GW (G₀W₀@PBE) predicts that In2GaAlO6 (P-6m2) (-2.25% biaxial strain in the (0001) plane, other dimensions held) has a calculated minimum vertical band gap of 4.294 eV.

DFT-PBEsol predicts that TiZr₃Se₈ (No. 38) (remark: doubtful: it relaxed to a cell whose proportions differ from the given one's by over 8%) has a formation enthalpy of -1.1 eV atom⁻¹.

MACE-MPA-0 (machine-learned potential) gives Sc₅GaN₆ (No. 164) a second-order elastic constant C44 of 121.0 GPa.

DFT-PBEsol gives a sheet of CdPb5O6 an ionization energy of 4.6 eV.

In the lab, Si2N2O (Cmc21) shows a formation enthalpy of -925 kJ/mol, or -1.917 eV/atom (sinoite, 298.15 K). DFT-r2SCAN predicts that Si2N2O (Cmc21) (remark: doubtful: it includes the strain energy of another functional's geometry) has a formation enthalpy of -1.8 eV atom⁻¹.

DFT-r2SCAN predicts that RbCaBr3 (Pm-3m) has an average volume per atom of 37 Å3/atom.

DFT-PBE predicts that Cd₂SSe (No. 166) (under biaxial strain of +0.8% in the (0001) plane) has a unit-cell edge length a of 4.006 angstrom, a lattice constant c of 19.37 angstrom, a mass per unit volume of 6.213 g/cc, an average nearest-neighbour interatomic distance of 2.803 angstrom, a shortest bond length from Se to its first coordination sphere of 2.857 angstrom and a longest Se–X distance (X = first-shell neighbor) of 2.857 angstrom.

DFT-PBE predicts that Fe5CuSe6 (R-3) (on the lattice of Mn5CuSe6) has an average nearest-neighbour interatomic distance of 2.528 angstrom and an average nearest-neighbor distance at the 8-coordinate Fe site of 2.725 angstrom.

DFT-PBEsol predicts that SnCdSTe (No. 160) has a conduction-band effective mass of 0.16 m₀.

revPBE gives SnGe₄Se₅ (No. 160) a calculated band gap of 0.6 eV.

DFT-PBEsol gives AlGa₂ScO₆ (No. 123) (at 9 GPa) an average volume per atom of 11 Å3/atom.

MACE-MPA-0 (machine-learned potential) predicts that antiperovskite PtCr₃N (under biaxial strain of +3.6% in the (111) plane) has an E(ε) − E(0) of 22.97 meV per atom and a mean in-plane stress (negative in compression) of 8.707 GPa.

HSEsol gives MnSrCO₂ (No. 47) (uniaxial strain ∥ [100]: +2%) a magnetization M of 0.0 μB per atom.

DFT (LDA) predicts that GaInAsBi (No. 160) has a lowest ω_opt(Γ) (< 0 if imaginary) of 34.46 cm^-1.

DFT-PBE predicts that Ga₂NP (No. 156) (under biaxial strain of -3% in the (0001) plane) has a perpendicular strain ε⊥ along the (0001) normal of 1.428 %.

PBE0 gives LiKH₂S₂ (No. 115) (at 16 GPa) a calculated band gap of 3.2 eV.

DFT-PBE predicts that SiSn (No. 186) has a formation enthalpy of 0.2 eV atom⁻¹.

DFT-PBEsol predicts that Al₂CuCo₂Rh (No. 115) has an average volume per atom of 15 Å3/atom.

Measurements on CdO (Fm-3m) find a smallest direct gap of 2.29 eV (polycrystal, optical, degenerate n-type, annealed at 1000 C, Burstein-shifted, photocurrent spectroscopy). DFT-HSE06 predicts that wurtzite CdO has a calculated minimum vertical band gap of 1.086 eV.

DFT-PBE gives Ni₂Mn₆CN (No. 123) an average volume per atom of 11 Å3/atom.

DFT-PBEsol predicts that a sheet of WTeSe (remark: without LO-TO splitting) has a highest Γ-point phonon frequency of 292 cm^-1.

DFT-PBEsol gives SbAlAs₂ (No. 156) (at the lattice parameters of GaAlAs₂) an average nearest-neighbour interatomic distance of 2.637 angstrom and an average nearest-neighbor distance at the 4-coordinate Sb site of 2.849 angstrom.

GW (G₀W₀@PBE) gives Ga₂B₂N₃P (No. 25) (at 2 GPa) a calculated minimum vertical band gap of 2.859 eV.

DFT-PBEsol predicts that L10 CuNi (No. 123) (under biaxial strain of -2.4% in the (001) plane) has a perpendicular strain ε⊥ along the (001) normal of 3.107 %.

DFT-PBE gives CdHgSe2 (P3m1) (-1.2% uniaxial strain along [1-100]) an average volume per atom of 30 Å3/atom.

In experiments on unstrained BP (F-43m), the volume is 11.68 Å³/atom (diffraction). CHGNet 0.3.0 (machine-learned potential) gives zinc-blende BP (No. 216) (uniaxial strain ∥ [110]: -2%) an average volume per atom of 12 Å3/atom.

DFT-PBE gives PtCuSn2 (P-3m1) (remark: without LO-TO splitting) a highest Γ-point phonon frequency of 207 cm^-1.

DFT (LDA) predicts that Pb₂Cs₂ClBr₅ (No. 42) has a conduction-band effective mass of 0.21 m₀.

CHGNet 0.3.0 (machine-learned potential) predicts that WZrC (No. 156) (under biaxial strain of -0.75% in the (112̄0) plane) has an E(ε) − E(0) of 1.204 meV per atom and a mean in-plane stress (negative in compression) of -1.811 GPa.

DFT-r2SCAN predicts that Ti₂NbHf₂C₅ (No. 44) (under biaxial strain of +1% in the (001) plane) has a unit-cell edge length a of 3.206 angstrom, a unit cell dimension b of 4.541 angstrom, a lattice constant c of 15.78 angstrom, a mass per unit volume of 8.756 g/cc, an average nearest-neighbour interatomic distance of 2.226 angstrom and a shortest bond length from C to its first coordination sphere of 2.184 angstrom.

DFT-PBEsol predicts that Ba2ZrTiO6 (P4/mmm) (-3% uniaxial strain along [110], other dimensions held) has an E(ε) − E(0) of 13.93 meV per atom and a uniaxial stress (tension positive) of -11.35 GPa.

DFT-PBE predicts that Mg₂SSe (No. 156) has a calculated band gap of 2.9 eV.